DFT results

PBEsol run on MgZnO2 [P-6m2] finished: unit-cell edge length a = 3.472 angstrom, c = 4.281 angstrom, mass density = 4.522 g/cm³, mean nearest-neighbour distance = 2.004 angstrom, minimum distance from Mg to its nearest neighbors = 2.004 angstrom, maximum first-shell bond length around magnesium = 2.141 angstrom
PBEsol run on TiCu2Al [Fm-3m], at 8 GPa finished: unit-cell edge length a = 5.865 angstrom, mass density = 6.650 g/cm³, mean nearest-neighbour distance = 2.539 angstrom, minimum distance from Cu to its nearest neighbors = 2.539 angstrom, maximum first-shell bond length around copper = 2.539 angstrom, relative volume variation = -4.737 % [measured: TiCu2Al (Fm-3m) at ambient pressure: a = 6.024 Å (diffraction)]
r2SCAN run on SiGe [P-6m2], (0001) in-plane biaxial strain of +3.6% finished: unit-cell edge length a = 4.046 angstrom, c = 6.401 angstrom, mass density = 3.686 g/cm³, mean nearest-neighbour distance = 2.417 angstrom, minimum distance from Ge to its nearest neighbors = 2.461 angstrom, maximum first-shell bond length around germanium = 2.481 angstrom
PBEsol run on Ti2CS [P6_3/mmc], at 2.5 GPa finished: unit-cell edge length a = 3.153 angstrom, c = 11.10 angstrom, mass density = 4.860 g/cm³, mean nearest-neighbour distance = 2.215 angstrom, minimum distance from S to its nearest neighbors = 2.467 angstrom, maximum first-shell bond length around sulfur = 2.467 angstrom [measured: Ti2CS (Ti2CS type, hexagonal, P63/mmc) at ambient pressure: density = 4.644 g/cm³ (298 K, theoretical density from lattice constants); Ti2CS (hexagonal, P63/mmc) at ambient pressure: a = 3.21, c = 11.2 Å]
PBEsol run on antifluorite Rb2S, at 8 GPa finished: unit-cell edge length a = 7.042 angstrom, mass density = 3.860 g/cm³, mean nearest-neighbour distance = 3.049 angstrom, minimum distance from S to its nearest neighbors = 3.049 angstrom, maximum first-shell bond length around sulfur = 3.049 angstrom, relative volume variation = -22.64 % [measured: Rb2S (Fm-3m) at ambient pressure: a = 7.65 Å, density = 2.913 g/cm³]
r2SCAN run on YB6 [Pm-3m] finished: unit-cell edge length a = 4.090 angstrom, mass density = 3.732 g/cm³, mean nearest-neighbour distance = 1.823 angstrom [measured: a = 4.1 Å (cubic), density = 3.71 g/cm³ (nominal MB6, borothermal reduction, pycnometry)]
PBEsol run on cubic ZrC finished: unit-cell edge length a = 4.669 angstrom, mass density = 6.738 g/cm³, mean nearest-neighbour distance = 2.334 angstrom, average nearest-neighbor distance around C (CN = 6) = 2.334 angstrom [measured: a = 4.688 Å, density = 6.63 g/cm³ (298 K)]
PBEsol run on wurtzite AlN [P6_3mc], (0001) in-plane biaxial strain of +1.5% finished: unit-cell edge length a = 3.162 angstrom, c = 4.942 angstrom, mass density = 3.182 g/cm³, mean nearest-neighbour distance = 1.909 angstrom, minimum distance from Al to its nearest neighbors = 1.909 angstrom, maximum first-shell bond length around aluminum = 1.910 angstrom [measured: unstrained AlN (point group 6mm, P63mc): density = 3.26 g/cm³; unstrained AlN (wurtzite, P63mc): a = 3.112, c = 4.982 Å]